DFT results

| Formula | Space group | Case | Method | Remark | Result | measured |
|---|---|---|---|---|---|---|
| monoclinic ordered PtCoGe0.5Si1.5 | Pm | strained +1.8% in shear between [001] and [010] | DFT-PBEsol | - | density of electronic states g(E) within roughly 0.2 eV on either side of the Fermi level 0.230 states/eV per atom; strain energy 1.577 meV per atom; stress in shear 2.089 GPa | - |
| monoclinic IrPt2PdSi4 (iridium platinum palladium silicide) | Pm | - | DFT-PBEsol | - | density of electronic states g(E) within roughly 0.2 eV on either side of the Fermi level 0.236 states/eV per atom | - |
| orthorhombic PbCu2O3 (lead copper oxide) | Cmmm | lattice fixed to that of CaCu2O3 | DFT-PBEsol | - | density of electronic states g(E) within roughly 0.2 eV on either side of the Fermi level 0.374 states/eV per atom | - |
| tetragonal intermetallic Cu8Sn | I4/mmm | - | DFT (r2SCAN) | - | density of electronic states g(E) within roughly 0.2 eV on either side of the Fermi level 0.282 states/eV per atom; polycrystalline shear modulus in the Voigt-Reuss-Hill approximation 44.50 GPa; E_Hill 121.1 GPa; elastic modulus C11 228.2 GPa; elastic modulus C12 80.51 GPa; elastic modulus C13 126.2 GPa | - |
| rhombohedral CrO2 (chromium oxide) | R3m | lattice fixed to that of MoO2 | rev-vdW-DF2 | - | density of electronic states g(E) within roughly 0.2 eV on either side of the Fermi level 0.324 states/eV per atom; mean Fermi speed 2.228 10⁵ m/s; elastic modulus C33 17.35 GPa; ν_VRH 0.098 | - |
| trigonal TaWMo2C4 (tantalum tungsten molybdenum carbide) | P3m1 | - | DFT (r2SCAN) | - | density of electronic states g(E) within roughly 0.2 eV on either side of the Fermi level 0.327 states/eV per atom | - |
| Hf2NiSi2 | C2/m | -1.2% biaxial strain in the (001) plane | AM05 | - | density of electronic states g(E) within roughly 0.2 eV on either side of the Fermi level 0.527 states/eV per atom | - |
| cubic intermetallic TiRh7 | Fm-3m | +2% biaxial strain in (110), no Poisson relaxation | MS-B86bl | doubtful: the k-mesh, or the interpolation on it, may be too coarse | density of electronic states g(E) within roughly 0.2 eV on either side of the Fermi level 0.888 states/eV per atom | - |
| Cu3SbS4 | P-43m | -2% biaxial strain in the (110) plane | WC | - | density of electronic states g(E) within roughly 0.2 eV on either side of the Fermi level 0.209 states/eV per atom | - |
| tetragonal intermetallic CuAl8 | I4/mmm | - | DFT-PBEsol | - | density of electronic states g(E) within roughly 0.2 eV on either side of the Fermi level 0.330 states/eV per atom | - |
| orthorhombic S2Sc3Si | Immm | +1% biaxial strain in (001), no Poisson relaxation | DFT (r2SCAN) | - | density of electronic states g(E) within roughly 0.2 eV on either side of the Fermi level 0.299 states/eV per atom; strain energy 2.645 meV per atom; mean in-plane stress (negative in compression) 2.203 GPa | - |
| tetragonal intermetallic CoPt6Ni | P4/mmm | - | DFT (r2SCAN) | - | density of electronic states g(E) within roughly 0.2 eV on either side of the Fermi level 1.077 states/eV per atom; DOS spin polarization near E_F -30.16 %; maximum site-projected spin moment 2.290 μ_B; orbital moment of the most magnetic element 0.052 μ_B | - |
| orthorhombic TcPt3O6 (technetium platinum oxide) | Cmmm | -1.5% (010) biaxial strain | DFT-PBEsol | - | density of electronic states g(E) within roughly 0.2 eV on either side of the Fermi level 0.490 states/eV per atom; strain energy 5.314 meV per atom; mean in-plane stress (negative in compression) -4.918 GPa | - |
| Sc3Au2In | P4/mmm | - | DFT-PBEsol | - | density of electronic states g(E) within roughly 0.2 eV on either side of the Fermi level 0.778 states/eV per atom; polycrystalline shear modulus in the Voigt-Reuss-Hill approximation 36.69 GPa; E_Hill 97.83 GPa; elastic modulus C11 132.3 GPa; elastic modulus C12 78.65 GPa; elastic modulus C13 86.98 GPa | - |
| monoclinic Nb3VN5 (niobium vanadium nitride) | Cm | - | DFT (LDA) | - | density of electronic states g(E) within roughly 0.2 eV on either side of the Fermi level 0.328 states/eV per atom | - |
| TaNb2W4Mo | R-3m | - | hybrid DFT (HSE06) | - | density of electronic states g(E) within roughly 0.2 eV on either side of the Fermi level 0.457 states/eV per atom; polycrystalline shear modulus in the Voigt-Reuss-Hill approximation 94.12 GPa; E_Hill 252.8 GPa; elastic modulus C11 374.6 GPa; elastic modulus C12 215.9 GPa; elastic modulus C13 205.4 GPa | - |
| B1 TeZn | - | - | DFT (LDA) | - | density of electronic states g(E) within roughly 0.2 eV on either side of the Fermi level 0.491 states/eV per atom; polycrystalline shear modulus in the Voigt-Reuss-Hill approximation 29.72 GPa; E_Hill 78.31 GPa; elastic modulus C11 130.9 GPa; elastic modulus C12 41.87 GPa; elastic modulus C44 22.56 GPa | TeZn (F-43m): shear modulus = 23.5 GPa, Young's modulus = 61.1 GPa |
| AuIn2 | I4/mcm | - | DFT-PBEsol | - | density of electronic states g(E) within roughly 0.2 eV on either side of the Fermi level 0.384 states/eV per atom | - |
| monoclinic intermetallic Ni3Pd2Al | C2/m | - | DFT (LDA) | - | density of electronic states g(E) within roughly 0.2 eV on either side of the Fermi level 1.109 states/eV per atom | - |
| monoclinic AgSnBi2Te4 (silver tin bismuth telluride) | P2/m | - | hybrid DFT (HSE06) | - | density of electronic states g(E) within roughly 0.2 eV on either side of the Fermi level 0.494 states/eV per atom | - |
| CsCl-type FeRh | - | - | DFT-PBEsol | - | density of electronic states g(E) within roughly 0.2 eV on either side of the Fermi level 1.064 states/eV per atom; mean Fermi speed 3.007 10⁵ m/s; DOS spin polarization near E_F -77.50 %; polycrystalline shear modulus in the Voigt-Reuss-Hill approximation 85.84 GPa; E_Hill 228.4 GPa; elastic modulus C11 289.9 GPa | Young's modulus = 170 GPa (measured Young's modulus) |
| tetragonal intermetallic MoAg4 | I4/m | - | DFT (r2SCAN) | - | density of electronic states g(E) within roughly 0.2 eV on either side of the Fermi level 0.451 states/eV per atom; DOS spin polarization near E_F 7.90 %; maximum site-projected spin moment 2.698 μ_B | - |
| hexagonal Mn | P63/mmc | under 15 GPa pressure | optB88-vdW | - | density of electronic states g(E) within roughly 0.2 eV on either side of the Fermi level 1.274 states/eV per atom | - |
| MgHf3N4 | I4/mmm | +0.75% uniaxial strain along [001] | DFT-PBEsol | - | density of electronic states g(E) within roughly 0.2 eV on either side of the Fermi level 0.196 states/eV per atom; strain energy 0.944 meV per atom; stress along the uniaxial loading direction (positive for tension) 3.571 GPa | - |
| FeCo2Ni | P2/m | - | r²SCAN+SOC | - | density of electronic states g(E) within roughly 0.2 eV on either side of the Fermi level 0.710 states/eV per atom; maximum site-projected spin moment 2.852 μ_B; highest atom-resolved orbital moment m_L in absolute value 0.069 μ_B | - |
| tetragonal LaPtSn2Si (lanthanum platinum tin silicide) | I4mm | lattice fixed to that of LaPtGe2Si | AM05 | - | density of electronic states g(E) within roughly 0.2 eV on either side of the Fermi level 0.276 states/eV per atom | - |
| fcc Ir | - | strained +4.5% in shear between [110] and [001] | DFT-PBEsol | - | density of electronic states g(E) within roughly 0.2 eV on either side of the Fermi level 0.912 states/eV per atom; mean Fermi speed 7.838 10⁵ m/s; strain energy 25.91 meV per atom; stress in shear 13.17 GPa | - |
| hexagonal intermetallic FeZn2Al6 | P-62m | -0.5% (0001) biaxial strain | rMS-RPBEl | - | density of electronic states g(E) within roughly 0.2 eV on either side of the Fermi level 0.394 states/eV per atom | - |
| tetragonal intermetallic MnIn | P4/mmm | - | DFT (LDA) | - | density of electronic states g(E) within roughly 0.2 eV on either side of the Fermi level 0.873 states/eV per atom; mean Fermi speed 3.648 10⁵ m/s; DOS spin polarization near E_F -44.53 %; maximum site-projected spin moment 3.335 μ_B | - |
| monoclinic ordered In0.5Al1.5NAs | Cm | - | LAK | doubtful: the average over energy may be far from the value at the Fermi level itself, and can even change the other way | density of electronic states g(E) within roughly 0.2 eV on either side of the Fermi level 0.028 states/eV per atom | - |
| orthorhombic NbCo2B4 (niobium cobalt boride) | Immm | lattice fixed to that of CrCo2B4 | DFT-PBEsol | - | density of electronic states g(E) within roughly 0.2 eV on either side of the Fermi level 0.240 states/eV per atom; polycrystalline shear modulus in the Voigt-Reuss-Hill approximation 266.2 GPa; E_Hill 670.8 GPa; ν_VRH 0.260; polycrystalline longitudinal sound velocity 10.09 km/s; transverse elastic wave velocity in the polycrystal 5.741 km/s | - |
| tetragonal intermetallic Ta3MoCo2Cu2 | P4mm | - | DFT (r2SCAN) | - | density of electronic states g(E) within roughly 0.2 eV on either side of the Fermi level 0.532 states/eV per atom; DOS spin polarization near E_F 17.21 %; elastic modulus C11 324.0 GPa; elastic modulus C12 127.8 GPa; elastic modulus C13 174.9 GPa; elastic modulus C33 325.3 GPa | - |